DFT results

## monoclinic MgCdZn$_{4}$O$_{6}$ (P2/m), +1.6% biaxial strain parallel to (001), zero out-of-plane strain
PBE results
mean electron mass: 0.16 m_e

## rhombohedral Li$_{2}$TaNbO$_{6}$ (R$\bar{3}$)
GW (G₀W₀@PBE) results
calculated band gap: 4.2 eV

## hexagonal ZrMoN$_{2}$ (P$\bar{6}$m2), at 5 gigapascals
PBE results
density of states within about 0.2 eV of the Fermi level: 0.520 states/eV per atom
mean Fermi velocity: 2.664 10⁵ m/s

## monoclinic Mn$_{3}$Fe$_{4}$Co (C2/m), +1% uniaxial deformation along [100]
PBEsol results
longest distance from Fe to its first shell of neighbours: 2.420 Å
mean transverse strain: -0.284 %

## orthorhombic Zn$_{4}$SSe$_{2}$Te (Pmm2)
PBE results
remark: doubtful: it includes the strain energy of another functional's geometry
energy of formation: -0.6 eV/atom

## tetragonal ThGeSe (I4/mmm)
WC results
calculated band gap: 0.0 eV

## orthorhombic SiGe (Imm2), +1% biaxial strain parallel to (001)
PBE results
longest distance from Si to its first shell of neighbours: 2.462 Å
strain normal to the (001) plane: -0.411 %

## orthorhombic Sn$_{2}$GeC (I2$_{1}$2$_{1}$2$_{1}$), +2.4% biaxial strain parallel to (001)
PET-OMAD-S (machine-learned potential) results
volume: 21 Å³/atom

## WSe3 (Pm-3m)
PBE results
density of states within about 0.2 eV of the Fermi level: 0.716 states/eV per atom
shear modulus (Hill average): 30.16 GPa
Young's modulus (Hill average): 80.05 GPa
elastic constant C11: 170.3 GPa
elastic constant C12: 30.48 GPa
elastic constant C44: 15.80 GPa

## trigonal WMoTe$_{4}$ (P$\bar{3}$m1), -0.8% biaxial strain parallel to (0001)
HSE06@PBE results
calculated smallest direct gap: 1.528 eV

## hexagonal MoSeTe (P6$_{3}$mc)
HSE06@PBE results
calculated band gap: 1.0 eV

## Ge2N2O (Cmc21), +3% biaxial strain in the (001) plane
PBE results
mean electron mass: 0.28 m_e

## SiSn (P63mc)
GW (G₀W₀@PBE) results
calculated band gap: 0.5 eV

## Mg2InGa3O8 (R-3m), +0.8% biaxial strain in the (0001) plane
r2SCAN results
remark: doubtful
hole mass (harmonic mean over directions): 1.577 m_e

## hexagonal HfCo$_{6}$Si$_{2}$Ge$_{4}$ (P$\bar{6}$m2)
PBE results
density of states within about 0.4 eV of the Fermi level: 0.627 states/eV per atom

## monoclinic TaNbO$_{5}$ (Pm), at 12 gigapascals
PBE results
volume: 12 Å³/atom

## InGa3Al2N6 (P3m1), -1% biaxial strain in the (11-20) plane
PET-MAD-S 1.6 (machine-learned potential) results
energy relative to the unstrained cell: 2.696 meV/atom
mean in-plane stress, positive in tension: -3.701 GPa

## rhombohedral Cd$_{3}$Mn$_{2}$Te$_{5}$ (R$\bar{3}$m), antiferromagnetic order between adjacent (10$\bar{1}$0) planes
PBE results
net moment: 0.0 μB/atom

## trigonal MgCd (P3m1), +1.5% biaxial strain parallel to (0001)
PBE results
remark: doubtful: the k-mesh, or the interpolation on it, may be too coarse
density of states within about 0.2 eV of the Fermi level: 0.417 states/eV per atom

## trigonal In$_{3}$P$_{2}$As (P3m1)
PET-OMAD-S (machine-learned potential) results
bulk modulus: 61 GPa

## orthorhombic Fe$_{4}$Co$_{3}$Pt (Cmmm), +2% uniaxial deformation along [010]
PBEsol results
longest distance from Fe to its first shell of neighbours: 2.819 Å
mean transverse strain: -0.682 %

## hexagonal MoFeSn (P6$_{3}$/mmc), -2% biaxial strain parallel to (0001)
PBEsol results
lattice constant a: 4.374 Å
lattice constant c: 5.399 Å
density: 10.04 g/cm³
mean distance to the nearest neighbour: 2.583 Å
shortest distance from Mo to its first shell of neighbours: 2.700 Å
longest distance from Mo to its first shell of neighbours: 2.863 Å

## hexagonal InAs (P6$_{3}$mc), cell parameters taken from InSb
PBE+D3(BJ) results
calculated band gap: 0.0 eV
lab value: unstrained InAs (zincblende, F-43m): band gap 0.36 eV (300 K, direct)

## tetragonal AsGa$_{2}$AlSb$_{4}$ (P$\bar{4}$m2)
PET-OMAD-S (machine-learned potential) results
lowest optical phonon at the zone centre (negative if imaginary): 20.53 cm⁻¹

## tetragonal BiInO$_{2}$Se (I4mm)
SevenNet-0 (machine-learned potential) results
lowest optical phonon at the zone centre (negative if imaginary): -54.11 cm⁻¹

## tetragonal LaCeNiO$_{4}$ (I4mm), +1.5% biaxial strain parallel to (001)
PBE results
remark: doubtful
lattice constant a: 3.803 Å
lattice constant c: 12.93 Å
density: 7.132 g/cm³
mean distance to the nearest neighbour: 2.088 Å
shortest distance from O to its first shell of neighbours: 1.902 Å
longest distance from O to its first shell of neighbours: 2.334 Å

## rhombohedral PbMgS$_{2}$ (R3m), at 3 gigapascals
rev-vdW-DF2 results
lattice constant a: 3.981 Å
lattice constant c: 23.03 Å
density: 4.659 g/cm³
mean distance to the nearest neighbour: 2.499 Å
shortest distance from Pb to its first shell of neighbours: 2.726 Å
longest distance from Pb to its first shell of neighbours: 2.726 Å

## 2H-Au
LDA results
volume: 17 Å³/atom
lab value: volume 17.77 Å³/atom (diffraction)

## trigonal InScN$_{2}$ (P3m1), +2% biaxial strain parallel to (0001)
PBEsol results
calculated band gap: 1.2 eV

## monoclinic W$_{4}$S$_{7}$Se (Cm)
PBEsol results
remark: doubtful: it includes the strain energy of another functional's geometry
energy of formation: -0.9 eV/atom

## orthorhombic perovskite BaPbO$_{3}$
PBE results
energy of formation: -1.7 eV/atom

## orthorhombic ZrNbSi$_{2}$ (Immm)
PET-OMat-S (machine-learned potential) results
volume: 17 Å³/atom